When barium indium oxide (Ba2In2O5) (P4/mmm, no. 123) is calculated with r2SCAN, the V/N is 17 A^3/atom. Experiment gives Ba2In2O5 (Ima2) a volume of 16.97 Å³/atom (diffraction).